Calculated properties

[DFT (LDA)] cubic HgCs₂F₆ (space group Fm-3m): average DOS within approximately ±0.2 eV of the Fermi level = 1.004 states/eV per atom
[DFT-r2SCAN] rhombohedral VAgO₃ (space group R-3): reciprocal of the direction-averaged inverse hole effective mass = 1.970 m_e
[DFT-HSE06] tetragonal ZnPb₂STe₂ (space group I4/mmm): calculated smallest valence-to-conduction band gap at the same k-point = 1.603 eV
[PET-MAD-S 1.6 (machine-learned potential)] monoclinic UCsO₃Br (space group P2₁/m): volume = 24.2 Å³ per atom
[HSE06+D3] skippenite (Bi₂Se₂Te) (space group R-3m), +3.6% axial strain along [0001] at fixed cross-section: calculated band gap Eg = 1.52 eV; vs measured: unstrained Bi2Se2Te (alloy, R-3m): band gap = 0.25 eV (ARPES at 10-80 K)
[DFT-PBEsol] rhombohedral BaRbCl₃ (space group R-3), with the lattice vectors of RbPbCl₃: electron effective mass = 0.45 m_e
[DFT-PBEsol] GaAl2P2As (space group P3m1): E_form = -0.47 eV/atom
[PET-OMAD-S (machine-learned potential)] monoclinic Al₄Cu₂Ti₃ (space group C2/m): E_form = -0.34 eV/atom
[DFT-r2SCAN] Cu3Ti-type SnCu₃, ε_[010] = -1.2%, uniaxial: average DOS within approximately ±0.2 eV of the Fermi level = 0.261 states/eV per atom, energy relative to the unstrained structure = 0.651 meV atom⁻¹, axial stress under uniaxial loading (tensile positive) = -1.078 GPa
[DFT-PBEsol] orthorhombic CuPtPS₂ (space group Cmc2₁) (remark: without LO-TO splitting): highest optical phonon frequency at Γ = 471 1/cm
[HSE06+D3] triclinic C₁₆H₄Cl₄N₄ (space group P-1), at 6 GPa: electron effective mass = 1.06 m_e
[DFT-r2SCAN] tetragonal Nb₃Si₂ (space group P4/mbm), ε_biax = -3% in the (110) plane: length of lattice vector a = 6.701 Å, c-axis lattice parameter = 3.398 Å, theoretical density = 7.298 g/cm^3, average nearest-neighbour interatomic distance = 2.503 Å, minimum first-shell distance around Si = 2.344 Å, distance from silicon to the furthest atom in its first coordination sphere = 2.682 Å
[DFT-r2SCAN] monoclinic Al₈Pt₄IrCo (space group C2/m), ε_biax = -0.8% in the (010) plane: volume = 14.7 Å³ per atom
[optB86b-vdW] hexagonal Ga₂InAu₂ (space group P6₃/mmc), ε_[0001] = +3%, uniaxial (remark: doubtful): energy relative to the unstrained structure = 6.015 meV atom⁻¹
[PET-OMAD-S (machine-learned potential)] 2H-TaLiS₂, -1.5% axial strain along [1-100] at fixed cross-section: energy relative to the unstrained structure = 2.139 meV atom⁻¹, axial stress under uniaxial loading (tensile positive) = -2.982 GPa
[DFT-HSE06] HfCr6P4 (space group P-6m2): volume = 12.0 Å³ per atom
[vdW-DF3-opt1] rhombohedral SnCN₂ (space group R-3m): calculated smallest valence-to-conduction band gap at the same k-point = 1.463 eV
[DFT-PBEsol] cubic Ir₃SmB (space group Pm-3m), ε_biax = -1.5% in the (001) plane: theoretical density = 16.78 g/cm^3, average nearest-neighbour interatomic distance = 2.255 Å, minimum first-shell distance around B = 2.073 Å, distance from boron to the furthest atom in its first coordination sphere = 2.125 Å, out-of-plane strain ε⊥ for the (001) orientation = 0.966 %
[TM] orthorhombic Ca₂Cs₂H₂Cl₃F (space group Cmcm) (remark: doubtful: it includes the strain energy of another functional's geometry): ΔE vs. Fmmm order = -0.699 meV atom⁻¹
[DFT-PBEsol] rhombohedral PtRe₃S₄Te₄ (space group R3m): calculated band gap Eg = 0.00 eV
[DFT-HSE06] enstatite (MgSiO₃), [010]–[001] shear strain: +3%: calculated band gap Eg = 6.68 eV; vs measured: unstrained MgSiO3 (enstatite, Pbca): band gap = 8.8 eV (300 K, normal-incidence specular reflectance)
[DFT-PBEsol] orthorhombic LaSe₂ (space group Pma2): volume = 25.0 Å³ per atom
[mBEEF] W2FeB2 (space group P4/mbm): average DOS within approximately ±0.2 eV of the Fermi level = 0.401 states/eV per atom, spin polarisation near the Fermi level = -17.18 %, maximum site-projected spin moment = 1.867 μ_B
[MACE-MPA-0 (machine-learned potential)] Ni2Ag3Cu2 (space group C2/m): E_form = 0.16 eV/atom